Simulation summary

r²SCAN+rVV10 predicts that ordered Mg0.8Zn0.2S0.2Te0.8 (P1) has a calculated band gap of 2.8 eV. HSE predicts that the (11-20) facet of Pt6Ba2SiAs (R-3m) (10.0 Å slab) has a calculated band gap of 0.0 eV. r²SCAN predicts that hexagonal perovskite Ta4Ba5O15 has a calculated band gap of 3.6 eV. In experiments on it, the optical gap is 4.06 eV (undoped). r²SCAN predicts that the (0001) facet of MoTa2Ti6 (P-3) (8.4 Å slab) has a calculated band gap of 0.0 eV. r²SCAN gives MoScO2 (R-3m) a calculated band gap of 0.0 eV. r²SCAN predicts that ScHfIr2 (I4/mmm) has a calculated band gap of 0.0 eV. HSE gives the (11-20) facet of CuNiCa2 (R3m) (6.1 Å slab) a calculated band gap of 0.0 eV. PBEsol+DMFT predicts that the (100) facet of Co3Ti (I4/mmm) (5.3 Å slab) has a calculated band gap of 0.0 eV. HSE12s predicts that the (100) facet of Cu2CaGeSe4 (I-42m) (6.1 Å slab) has a calculated band gap of 2.0 eV. r²SCAN predicts that the (100) surface of CaFeCoC2 (I-4m2) (6.8 Å film) (remark: doubtful: the gap is so narrow that the bands may be crossed or inverted) has a calculated band gap of 0.1 eV. LDA predicts that H4NI (P4/nmm) has a calculated band gap of 4.0 eV. PBEsol+DMFT predicts that the (0001) surface of IrPt3Ni3 (R-3) (8.6 Å film) has a calculated band gap of 0.0 eV. LDA gives A15 GaNb3 (Pm-3n) a calculated band gap of 0.0 eV. When it is measured, the band gap is 0 eV (a metal, no gap). WC predicts that Ga2Co2Ge (P-3m1) has a calculated band gap of 0.0 eV. r²SCAN+rVV10 gives Au2Y2Mg3 (Cmmm) a calculated band gap of 0.0 eV. HISS gives the (010) facet of FeNb8 (Fmmm) (4.8 Å slab) a calculated band gap of 0.0 eV. AM05 predicts that SrMgCdSbBi (Cm) has a calculated band gap of 0.2 eV. GGA-PBEsol predicts that Lu2Cu2In (P4/mbm) has a calculated band gap of 0.0 eV. HSE predicts that the (100) surface of Nb4VGa3 (I4/mcm) (10.1 Å film) has a calculated band gap of 0.0 eV. HSE gives the (11-20) facet of Ga5N2As2Sb (R3m) (5.6 Å slab) a calculated band gap of 1.1 eV. HSE gives Bi3ScO6 (P2_1/c) a calculated band gap of 3.4 eV. HSE gives the (11-20) facet of ZnAuRh2Ba4 (P-6m2) (11.3 Å slab) a calculated band gap of 0.0 eV. PBE0 predicts that orthorhombic tin selenide (Pnma) has a calculated band gap of 1.8 eV. Measurements on it find a band gap of 0.85 eV (300 K, infrared absorption edge). sX-LDA predicts that the (11-20) facet of ScLuO2 (R-3m) (5.2 Å slab) has a calculated band gap of 0.0 eV.